Simulation summary

| Formula | Space group | System | Theory | Remark | Result | expt. |
|---|---|---|---|---|---|---|
| PtTaTe<sub>4</sub> | P2/m | - | PBE+D3(BJ) | - | density of states within about 0.2 eV of the Fermi level 0.596 states/eV per atom | - |
| La<sub>2</sub>NiO<sub>10</sub>Ti<sub>3</sub> | I-4m2 | (110) in-plane biaxial strain of -1.5% | SevenNet-0 (machine-learned potential) | - | volume 12 Å³ per atom | - |
| tetragonal BaO<sub>3</sub>Ti | P4mm | - | rigid-ion Morse (force field) | doubtful; without LO-TO splitting | highest zone-center phonon frequency 644 cm⁻¹ | highest zone-centre phonon 515 cm⁻¹ (single crystal, Raman) |
| Mo<sub>2</sub>Nb<sub>2</sub>W | R-3m | - | PBEsol | - | calculated band gap 0.0 eV | - |
| Fe<sub>8</sub>Hf<sub>3</sub>Nb | P3m1 | ε_[0001] = +0.8%, uniaxial | SevenNet-l3i5 (machine-learned potential) | - | energy relative to the unstrained cell 0.512 meV/atom; uniaxial stress, positive in tension 1.474 GPa | - |
| LaMg<sub>7</sub> | P4/mmm | (001) in-plane biaxial strain of +2%, no out-of-plane cell relaxation | PBEsol | - | density of states at the Fermi level 0.557 states/eV per atom; energy relative to the unstrained cell 5.022 meV/atom; mean in-plane stress, positive in tension 1.546 GPa | - |
| BaCaAl7Ga | P2 | +2% biaxial strain in the (010) plane | SevenNet-l3i5 (machine-learned potential) | - | energy relative to the unstrained cell 3.858 meV/atom; mean in-plane stress, positive in tension 1.361 GPa | - |
| cubic AlAs | - | (001) in-plane biaxial strain of +1% | GFN1-xTB (tight binding) | - | volume 22 Å³ per atom | unstrained AlAs (F-43m): volume 22.67 Å³/atom (diffraction) |